According to HSE06@PBE, the (0001) face of corundum-type In2O3 (12.3 Å film) has an electron affinity χ of 4.67 eV. When In2O3 (Ia-3) is measured, the electron affinity is 4.45 eV.

According to DFT (PBEsol), CoNaF4 (space group Cmmm) has a cell volume per atom of 12.8 Å3/atom.

According to DFT (PBEsol), a neutral Mo self-interstitial (Mo_i) in Mo (space group Im-3m) (32-atom cell) has a largest displacement of a host atom of 1.077 Å.

At the HSE06@PBE level, a sheet of 3R-MoSSe (space group R3m) (1 layer) (remark: doubtful) shows an ionization potential (IP) of 5.42 eV.

According to SevenNet-0 (machine-learned potential), TaLiO3 (space group C2/m) has a cell volume per atom of 12.3 Å3/atom. Experimentally, TaLiO3 (R3c) has a volume of 10.57 Å³/atom (293 K, diffraction).

At the PET-OMat-S (machine-learned potential) level, Cd6Zn2S3Se5 (space group Cm) shows a cell volume per atom of 26.9 Å3/atom.

At the DFT (PBE) level, the (110) face of GaRhLi2 (space group F-43m) (4.2 Å film) (remark: doubtful: it includes the strain energy of another functional's geometry) shows a surface energy per unit area of 0.89 J/m^2.

According to DFT (LDA), a 2D form of TaTe2 (space group P6_3mc) (4 layers) has a vacuum work function of 5.24 eV.

At the DFT (LDA) level, Pb substituting for Sb in a sheet of BiSbTe3 (under +3% of biaxial strain in its plane, 25% Pb) (remark: doubtful: the moment doesn't fit the electron count, so bands are partly filled on this k-mesh) shows a net μ_spin per cell of 0.742 μ_B and a largest single-site spin moment (m_max) of 0.049 μ_B.

At the DFT (r2SCAN) level, a neutral Se monovacancy (VSe) in ZnCd2S2Se (space group I-4m2) (30-atom cell, from the pure elements) shows a ΔE_f of 2.75 eV.

According to PBE+D3(BJ), a neutral N monovacancy (VN) (site 1 of 2) in beta-Si3N4 (space group P6_3/m) (28-atom cell) has a net μ_spin per cell of 0.999 μ_B and a largest single-site spin moment (m_max) of 0.103 μ_B.

According to DFT (PBE), a neutral Pt monovacancy (VPt) in PtIrGeSi (space group Pmc2_1) (32-atom cell, from the pure elements) (remark: doubtful: it includes the strain energy of another functional's geometry) has a ΔE_f of 1.93 eV.

According to DFT (r2SCAN), AuAg3Na4Te2Se2 (space group Fmm2) has an E_f of -0.65 eV per atom.

According to DFT (PBEsol), hexagonal ZnTe (space group P6_3mc) has an E_f of -0.39 eV per atom. Experimentally, ZnTe (F-43m) has a formation enthalpy of -119 kJ/mol (at 298 K).

According to DFT (PBEsol), neutral Ti on the Nb site (TiNb) (site 1 of 2) in Al9Nb3Ti4 (space group P4/mmm) (32-atom cell) has a DOS within ~0.4 eV of E_F of 0.650 states/eV per atom.

According to hybrid DFT (HSE06), a 2D form of MoS2 has an ionization potential (IP) of 6.30 eV.